DFT results

Formula & Space group & Case & measured & Theory & Remark & ε(0) \\
\hline
rhombohedral Sr$_{3}$Zn$_{3}$Bi$_{2}$AsH$_{3}$ & R3 & - & - & DFT (PBEsol) & doubtful & 20 \\
LaPO4 & I41/a & - & LaPO4 (P21/c): static permittivity 11.1 (ceramic, microwave frequency) & DFT (PBEsol) & - & 17 \\
orthorhombic K$_{2}$MgZnAu$_{2}$Se$_{4}$ & C222 & - & - & DFT (PBEsol) & - & 14 \\
CsScS2 & P63/mmc & at 1.5 GPa & - & r2SCAN meta-GGA & - & 13 \\
orthorhombic ordered Ta$_{2.5}$Nb$_{0.5}$N$_{5}$ & Amm2 & - & - & r2SCAN meta-GGA & - & 47 \\
tetragonal ordered Ba$_{0.5}$Sr$_{0.5}$Te & P4/mmm & - & - & DFT (PBEsol) & - & 13 \\
monoclinic Be$_{4}$Si$_{3}$CN$_{8}$ & C2 & -3.6% uniaxial strain along [001] & - & DFT (PBEsol) & - & 9 \\
monoclinic Li$_{2}$ZnSnSe$_{2}$Te$_{2}$ & C2 & on the lattice of Li2CdSnSe2Te2 & - & DFT (PBEsol) & doubtful & 11 \\
Mg3Zn2S5 & I-4m2 & - & - & DFT (PBEsol) & - & 8 \\
monoclinic Mg$_{4}$ZnS$_{2}$Te$_{2}$Se & Cm & - & - & r2SCAN meta-GGA & - & 8 \\
tetragonal InGa$_{2}$AlP$_{4}$ & P-42m & - & - & DFT (PBEsol) & - & 13 \\
hexagonal CsCaCO$_{3}$F & P-6m2 & - & - & r2SCAN+D4 & - & 9 \\
Pb3O4 & Pbam & +3% uniaxial strain along [010] & unstrained Pb3O4 (P42/mbc): static permittivity 17.8 & DFT (PBEsol) & - & 28 \\
Ba3Pb2SnS6 & C2 & - & - & DFT (PBEsol) & - & 62 \\
tetragonal K$_{2}$NaLiS$_{2}$ & P-4m2 & - & - & DFT (PBEsol) & - & 10 \\
cubic AlN & F-43m & - & AlN (F-43m): static permittivity 8.07 (film, from the ellipsometric dielectric function) & DFT (PBEsol) & - & 8 \\